Computed values

| Formula | Symmetry | System | Theory | Remark | Calculated energy band gap [eV] | expt. |
|---|---|---|---|---|---|---|
| TiMo2S4 | C2/m | (010) surface, 4.7 Å film | r²SCAN | - | 0.00 | - |
| Ta5Nb | P2/m | (100) surface, 11.3 Å film | PBEsol | - | 0.00 | - |
| monoclinic ordered HfS1.5Se0.5 | Cm | free-standing 2D crystal, thickness 1 layer | HSE06 | - | 1.59 | - |
| K3TaO8 | I-42m | - | HSE06@PBE | - | 5.59 | - |
| Na4Au2SbAs | Amm2 | - | GW (G0W0@PBEsol) | - | 0.54 | - |
| rhombohedral Sb2STe2 | R3m | - | PBE0@PBE | - | 1.09 | - |
| rhombohedral CuPd | R-3m | - | PBEsol | - | 0.00 | CuPd (Pm-3m): band gap = 0 eV (metallic, no gap) |
| trigonal ordered In0.5Al0.5N(11-20) surface | P3m1 | t_film = 6.7 Å | PBE | - | 1.10 | In0.5Al0.5N (alloy, wurtzite, P63mc): optical gap = 2.56 eV (film, sputtered on sapphire, degenerate n-type 10^20-10^21 cm-3, Burstein-Moss shifted) |
| T2-MgAl2C2 | - | - | HSE06@PBE | - | 2.50 | - |
| monoclinic ordered Cd0.75Zn0.25Se | Cm | - | HSE06@PBE | - | 1.56 | - |
| KNO3 phase IV | Pnma | - | PBE+D3(BJ) | - | 2.90 | - |
| monoclinic NbMoSe4 | Cm | free-standing 2D crystal, thickness 1 layer | PBE | - | 0.00 | - |
| orthorhombic PbSn3O4 | Amm2 | - | HSE06@PBE | - | 0.69 | - |
| rhombohedral CsKSBr3I3 | R3m | - | r²SCAN | - | 0.91 | - |
| CsSnICl2 | P4/mmm | - | PBEsol | - | 0.16 | - |
| trigonal Ga2AlAs3 | P3m1 | - | PBE+D3(BJ) | - | 0.47 | - |
| rock-salt PbSe | Fm-3m | (110) surface, 8.8 Å film | HSE06 | - | 1.72 | bulk PbSe (Fm-3m): band gap = 0.28 eV (direct) |
| monoclinic Mo3S4SeTe | Cm | free-standing 2D crystal, thickness 1 layer | HSEsol | - | 2.05 | - |
| tetragonal TiS2 (titanium(IV) sulfide) | P4_2/mnm | - | PBEsol | - | 0.00 | TiS2 (1T, P-3m1): band gap = 0.17 eV |
| orthorhombic Si2CN4(100) surface | Aea2 | t_film = 11.0 Å | HSE06@PBE | - | 5.14 | - |
| γ-TiCu | P4/nmm | - | BLYP | - | 0.00 | - |
| trigonal Cr3TaCN3(11-20) surface | P3m1 | t_film = 4.1 Å | PBEsol | doubtful | 0.00 | - |
| HfZrO4 | Pc | (010) surface, 10.1 Å film | HSE06@PBE | - | 5.26 | - |
| TaIrSi | Pnma | (010) surface, 5.7 Å film | PBE | - | 0.00 | - |